Computed values

Q: What does HSE06 give for orthorhombic La₃Zn₂Sn₂ in Immm?
A: The volume is 29 Å³ per atom.

Task: estimate the r2SCAN result for cubic Li₂BeSi in F4̄3m.
Answer: volume 12 Å³ per atom

Q: What does PBEsol give for tetragonal GaAl₂N₃ in I4̄m2 (-2% biaxial strain in the (001) plane)?
A: The volume is 11 Å³ per atom.

Task: estimate the PBEsol result for rhombohedral BaZnNiGa in R3m.
Answer: volume 22 Å³ per atom

Task: estimate the PBEsol result for orthorhombic ordered Zr₀.₅Ti₁.₅N in Imma (at 2 GPa).
Answer: volume 13 Å³ per atom

Q: What does SCAN give for NbRu2Zn in Fm-3m (at 10 GPa)?
A: The volume is 14 Å³ per atom.

Q: What does HSE06 give for Hf3GeO8 in I-42m?
A: The volume is 11 Å³ per atom.

Task: estimate the SevenNet-0 (machine-learned potential) result for tetragonal ScAl₂N₃ in I4̄m2 (+2% uniaxial strain along [001]).
Answer: volume 12 Å³ per atom

Q: What does MACE-MPA-0 (machine-learned potential) give for monoclinic Cu₃SbTe₄ in C2/m?
A: The volume is 24 Å³ per atom.

Task: estimate the r2SCAN result for tetragonal TiAlSb in P4/nmm.
Answer: volume 19 Å³ per atom

Q: What does PBEsol give for tetragonal ZrTiAg in I4mm (-2% uniaxial strain along [100])?
A: The volume is 18 Å³ per atom.

Task: estimate the SevenNet-l3i5 (machine-learned potential) result for karrooite (magnesium dititanate) in Cmcm.
Answer: volume 12 Å³ per atom
When it is measured, the volume is 11.37 Å³/atom (diffraction).

Task: estimate the r2SCAN result for zinc-blende BP in F-43m (-2.4% biaxial strain in the (111) plane).
Answer: volume 11 Å³ per atom
In the lab, unstrained BP (F-43m) shows a volume of 11.68 Å³/atom (diffraction).

Task: estimate the HSE06 result for trigonal InGa₃P₃Sb in P3m1 (-1.6% biaxial strain in the (11-20) plane).
Answer: volume 23 Å³ per atom

Task: estimate the LDA result for KNaIn2Si2 in P4mm.
Answer: volume 25 Å³ per atom

Q: What does WC give for Au (gold) (+0.75% uniaxial strain along [111]) (remark: doubtful: the k-mesh, or the interpolation on it, may be too coarse)?
A: The volume is 17 Å³ per atom.
In experiments on unstrained Au (Fm-3m), the volume is 16.96 Å³/atom (diffraction).